Computed values

| Compound | Symmetry | Case | Theory | Remark | Result | observed |
|---|---|---|---|---|---|---|
| CuAgIn4 | No. 123 | - | LAK | - | density of states within about 0.2 eV of the Fermi level 0.327 states/eV per atom | - |
| TaW2Ti | No. 12 | - | DFT (PBEsol) | - | bulk modulus 236 GPa | - |
| BaMn2P2 | P-3m1 | - | DFT (r2SCAN) | doubtful: it relaxed to a cell whose proportions differ from the given one's by over 8% | formation energy -0.83 eV per atom | - |
| WRu3Co2 | No. 187 | - | DFT (PBEsol) | - | formation energy 0.17 eV per atom | - |
| rock-salt ZnSe | - | +1% biaxial strain parallel to (001) | DFT (PBEsol) | without LO-TO splitting | highest zone-center phonon 103 cm⁻¹ | unstrained ZnSe (zincblende, F-43m): highest zone-centre phonon 207 cm⁻¹ (Raman scattering) |
| Sb3S2 | No. 166 | - | hybrid DFT (HSE06) | - | density of states within about 0.2 eV of the Fermi level 0.482 states/eV per atom | - |
| Mg6InSn | P4/mmm | - | rMS-RPBEl | - | volume 23.0 Å³ per atom | - |
| GaSb3Se4Te2 | No. 160 | - | DFT (LDA) | - | density of states within about 0.2 eV of the Fermi level 0.106 states/eV per atom | - |
| CsVTe2 | C2/c | - | DFT (LDA) | - | density of states within about 0.2 eV of the Fermi level 0.835 states/eV per atom; spin polarisation near the Fermi level 92.41 %; largest spin moment on one atom 2.073 μB | - |
| CuGa3P2Te2 | No. 115 | - | DFT (PBEsol) | doubtful: the gap is so narrow that the bands may be inverted | hole mass (harmonic mean over directions) 0.134 m_e | - |
| KNa2InCl6 | No. 148 | - | PET-OMAD-S+D3(BJ) (machine-learned potential) | - | lowest optical phonon at the zone centre (negative if imaginary) 61.00 cm⁻¹ | - |
| Mg2AlTaO6 | No. 225 | - | HSEsol | - | computed band gap 3.04 eV | - |
| Pd3Al | No. 140 | - | PET-OMat-S (machine-learned potential) | - | elastic constant C44 53.23 GPa; Poisson's ratio (Hill average) 0.369; longitudinal speed of sound in a polycrystal 4.741 km/s; transverse speed of sound in a polycrystal 2.163 km/s; elastic Debye temperature 294.7 K | - |
| Sn3PbSi2 | No. 44 | - | hybrid DFT (HSE06) | - | formation energy 0.22 eV per atom | - |
| CoMn3Ni4 | P4/mmm | +0.8% uniaxial strain along [110] | MEAM (force field) | not the ground state | lowest optical phonon at the zone centre (negative if imaginary) 66.78 cm⁻¹ | - |
| AlBAs2 | No. 160 | uniaxial ε_[1-100] = -3%, ε_⊥ = 0 | hybrid DFT (HSE06) | - | computed band gap 0.74 eV | - |